DFT results

ordered Sn0.2Si0.8C (space group No. 160) / PET-OMat-S (machine-learned potential) (remark: without LO-TO splitting) / maximum zone-center phonon frequency (no LO-TO splitting): 906 cm⁻¹
Cd5Cu2 (space group No. 194), uniaxially strained by +0.75% along [0001] / DFT (PBE) / lattice constant a: 8.347 Å / lattice parameter c: 8.887 Å / crystallographic density D_x: 8.537 g/cm^3 / mean nearest-neighbor separation: 2.701 Å / minimum distance from Cu to its nearest neighbors: 2.638 Å / first-shell Cu bond distance (max.): 3.158 Å
AlBP2 (space group P-6m2) / rVV10 / E_form: 0.36 eV atom⁻¹
CoCuYP2 (space group No. 119), ε = -4.5% along [001], all other strain components zero / rSCAN / average DOS within approximately ±0.2 eV of the Fermi level: 0.319 states/eV per atom
ordered CsBr0.5I0.5 (space group No. 123) / DFT (PBE) / average electron effective mass: 0.31 m_e
chalcopyrite AlAgS2 / DFT-LDA / mean atomic volume: 20.1 Å³/atom; vs measured: volume = 20.80 Å³/atom (diffraction)
Pb2SnS3 (space group No. 139), uniaxially strained by +1.5% along [001] / DFT (PBE) / lattice constant a: 4.209 Å / lattice parameter c: 18.15 Å / crystallographic density D_x: 6.501 g/cm^3 / mean nearest-neighbor separation: 2.967 Å / minimum distance from S to its nearest neighbors: 2.957 Å / first-shell S bond distance (max.): 3.115 Å
Bi2In2LuAs (space group No. 187) / MACE-MPA-0 (machine-learned potential) (remark: doubtful: it includes the strain energy of another functional's geometry) / E_form: -0.16 eV atom⁻¹